formula, symmetry, measured, functional, heat of formation [eV per atom]
Sc₄O₄Se₃, #38, -, r2SCAN meta-GGA, -2.89
Fe₅Ni, #65, -, r2SCAN meta-GGA, -0.04
TiTaC2, I41/amd, -, r2SCAN meta-GGA, -0.91
V₂MnSi₆, #21, -, r2SCAN meta-GGA, -0.37
Sc₆SiS₄, #63, -, r2SCAN meta-GGA, -1.72
B2 YRh, #221, formation enthalpy = -152 kJ/mol, r2SCAN meta-GGA, -0.87
BaPdO₃, #221, -, r2SCAN meta-GGA, -1.49
CaC2O4, Pmna, "CaC2O4 (phase not stated): formation enthalpy = -1360.6 kJ/mol (single crystal, 298 K)", r2SCAN+rVV10, -1.98